First-principles data

- Zr3NbCN3 [P4/mmm, No. 123]: r2SCAN volume per atom 12 Å³/atom
- Sr2La2CuW2O12 [R-3m, No. 166]: r2SCAN calculated energy gap 0.0 eV
- C16H22Br6F2As2Sn [P-1]: optB86b-vdW conduction-band effective mass 1.71 m_e
- C10H10Cl4N2Pt [C2/m], at 2 GPa: MACE-MPA-0+D3(BJ) (machine-learned potential) (remark: without LO-TO splitting) maximum zone-center phonon frequency (no LO-TO splitting) 3203 1/cm
- SrPdSn2 [Pnma, No. 62]: PET-OMAD-S (machine-learned potential) formation energy -0.7 eV atom⁻¹
- Sc5Pt4Ga [P4/mmm, No. 123]: PBEsol formation energy -1.1 eV atom⁻¹
- Ti3InO [Cmcm, No. 63]: EV93 DOS within ~0.2 eV of EF 0.593 states/eV per atom
- Rb5LiSbAs [R3m], on the lattice of K5LiSbAs: PBEsol calculated energy gap 0.7 eV
- Sc4CoCu3 [P4/mmm, No. 123], ε_biax = -3.6% in the (001) plane, all other strains zero: PBEsol DOS within ~0.2 eV of EF 0.720 states/eV per atom, electron spin polarization in an energy window around EF -0.53 %, magnetocrystalline anisotropy per atom (positive favours an easy axis over an easy plane) 0.001 meV per atom, MAE per unit volume (positive for easy-axis anisotropy) 0.009 MJ/m³, atomic orbital magnetic moment (most magnetic element) 0.020 Bohr magnetons, average in-plane stress (σxx + σyy)/2 (tensile > 0) -9.507 GPa
- Ga4AlP2As3 [Imm2, No. 44], (010) in-plane biaxial strain of +2.4%: r²SCAN+rVV10 calculated minimum vertical band gap 1.197 eV
- CsRbOsO4 [I-4], I-4 order with 100% unlike pairs: r2SCAN volume per atom 27 Å³/atom
- HfTi2V2N5 [R3m, No. 160]: PBEsol+DMFT maximum long-time d-shell magnetic moment in the paramagnetic phase 1.368 Bohr magnetons, highest instantaneous on-site magnetic moment of the d electrons 2.159 Bohr magnetons, effective mass enhancement 2.472
- Pb7S5SeTe [R3m, No. 160]: PBEsol (remark: doubtful: the gap is so narrow that the bands may be inverted) conduction-band effective mass 0.12 m_e
- Co6Cu2FeNi [Amm2, No. 38]: GAM (remark: doubtful: it includes the strain energy of another functional's geometry) formation energy 0.1 eV atom⁻¹
- Ba2LaTaO6 [R-3, No. 148], ε_[1-100] = +1.5%, uniaxial: HSE06 volume per atom 16 Å³/atom
- Ni2GeO4 [Fd-3m], at 5 GPa: PBEsol volume per atom 10 Å³/atom
- VPt2S6 [P-3m1, No. 164], at a pressure of 4 GPa: rev-vdW-DF2+SOC magnetization M 0.1 μB per atom
- Li3TaSe4 [I-42m, No. 121]: r2SCAN formation energy -1.2 eV atom⁻¹
- NbNiSi3 [Cmmm, No. 65], ε_[001] = +0.8%, uniaxial: HSE06 calculated energy gap 0.0 eV
- Ni5Cu7 [Cmmm, No. 65]: PBEsol magnetization M 0.1 μB per atom
- Ni5CdP [P4/mmm, No. 123], fixed Ni5InP cell: PBEsol DOS within ~0.2 eV of EF 0.846 states/eV per atom, Voigt–Reuss–Hill shear modulus 69.74 GPa, modulus of elasticity (Hill average) 185.8 GPa, elastic stiffness coefficient c11 254.8 GPa, elastic stiffness coefficient c12 165.2 GPa, elastic stiffness coefficient c13 138.8 GPa
- VWS3Se [P3m1, No. 156], at a pressure of 8 GPa: r²SCAN+D3(BJ) a 3.137 Å, cell length c 22.99 Å, ρ_calc 6.947 g/cc, mean distance to the closest neighbouring atom 2.371 Å, distance from sulfur to the closest atom in its first coordination shell 2.322 Å, longest S–neighbour distance in the first coordination sphere 2.379 Å
- BaMoSe3 [P63/mmc], at 3 GPa: HSE06 magnetization M 0.3 μB per atom
- NiAu2 [Cmmm, No. 65]: PBEsol formation energy 0.1 eV atom⁻¹
- Ca2NiO4 [I4/mmm, No. 139], spins antiparallel between neighbouring (101) planes: HSE06 (remark: doubtful: the run may have ended in a false, metastable or unconverged electronic or spin state) maximum local spin moment 0.022 Bohr magnetons
- HfCuGeSi [P4/nmm, No. 129]: MACE-MPA-0 (machine-learned potential) formation energy -0.4 eV atom⁻¹
- Eu2Rh2Al8SiGe3 [I4mm, No. 107], at a pressure of 16 GPa: PBEsol DOS within ~0.4 eV of EF 0.522 states/eV per atom, maximum local spin moment 6.489 Bohr magnetons
- cubic PbVO3 [Pm-3m]: PBEsol (remark: doubtful) volume per atom 11 Å³/atom [measured: PbVO3 (P4mm): volume 13.53 Å³/atom (300 K, diffraction)]
- BaSr3SeTe3 [Amm2, No. 38]: PBEsol directionally averaged hole effective mass (harmonic mean) 0.388 m_e
- AgPbSeF [P4/nmm, No. 129]: PET-MAD-S 1.6 (machine-learned potential) bulk elastic modulus 59 GPa
- MgWCo4Ga2 [P4/mmm, No. 123]: vdW-DF-cx DOS within ~0.2 eV of EF 0.540 states/eV per atom, electron spin polarization in an energy window around EF 61.53 %, maximum local spin moment 0.573 Bohr magnetons
- BiSc3O6 [R-3, No. 148]: PBEsol (remark: doubtful) directionally averaged hole effective mass (harmonic mean) 2.507 m_e